Benchmark for C4H2Cl2N4O3 (P21/c)

Volume: lab: 13.05 Å³/atom (100 K, diffraction) | calculated: r²SCAN+rVV10 12.6 Å³/atom